First-principles data

Calculations on the FrNa2AsS4 (100) surface (No. 121) (7.2 Å film) with HSE06 hybrid DFT yield an electron affinity of 2.7 eV.
Calculations on a neutral Al vacancy (12-fold site) in Ca2PdCuAl4 (Amm2) (32-atom cell, from the pure elements) with r2SCAN meta-GGA yield a defect formation energy of 2.0 eV.
With rSCAN, we obtain for BaHCl2 (P2/m) (remark: doubtful) a hole mass (harmonic mean over directions) of 1.382 m_e.
Calculations on a silicon dopant on an antimony site (SiSb) (next to 4 Sb and 6 Zr) in Zr3Sb4 (No. 139) (25% Si) with WC yield a density of states within about 0.4 eV of the Fermi level of 0.551 states/eV per atom.
Calculations on the delafossite silver aluminium oxide (10-10) surface (No. 166) (5.0 Å film) with HSE06 hybrid DFT yield a computed band gap of 0.0 eV. In experiments on bulk AgAlO2 (3-layer polytype, R-3m), the band gap is 3.2 eV (powder, diffuse reflectance).
With HISS, we obtain for the AuSn5Sb4 (100) surface (No. 139) (4.2 Å film) (remark: doubtful: it includes the strain energy of another functional's geometry) a surface energy of 0.3 J/m2.
With r2SCAN+rVV10, we obtain for NiNb2S6 (No. 12) a lattice constant a of 11.91 Å, a lattice constant b of 3.281 Å and a lattice constant c of 9.876 Å.
Calculations on C14N2H6SeS (No. 1) with HSE06+D3(BJ) yield a computed band gap of 2.2 eV.
With HSE06 hybrid DFT, we obtain for ordered Cs0.5Rb0.25K0.25CdP (No. 12) a density of 4.276 g/cm³, a mean distance to the nearest neighbour of 2.948 Å, a lattice constant a of 23.34 Å, a lattice constant b of 4.427 Å, a lattice constant c of 7.669 Å and a β of the conventional cell of 109.1 °.
With r2SCAN meta-GGA, we obtain for Ba2AuCuAs2 (No. 187) an energy of formation of -1.0 eV/atom.
Calculations on Fe2Co3Ga (No. 10) with DFT (PBEsol) yield a net moment of 1.6 μB/atom.
Calculations on Ag2Sn (No. 139) with r2SCAN+SOC (remark: doubtful) yield a mean Fermi velocity of 9.794 10⁵ m/s.
Calculations on Ca4SnGeTe6 (C2/m) with DFT-LDA yield a transverse speed of sound in a polycrystal of 2.362 km/s and an elastic Debye temperature of 251.7 K.
With AK13, we obtain for Zn substituting for Li (3-fold site) in Li2TiTeO6 (R3) (1 in 8) a computed widest gap near the Fermi level of 2.656 eV and a computed gap between filled and empty levels of 0.000 eV. In experiments on undoped Li2TiTeO6 (Pnn2), the band gap is 3.67 eV.
Calculations on ordered In0.75Ga0.25P (No. 121) with DFT (PBEsol) yield a volume of 24 Å³/atom.
With r2SCAN+rVV10, we obtain for Te substituting for Se in Pb4S3Se (Pmmm) (1 in 4) (remark: doubtful: it includes the strain energy of another functional's geometry) a substitution energy of 0.7 eV.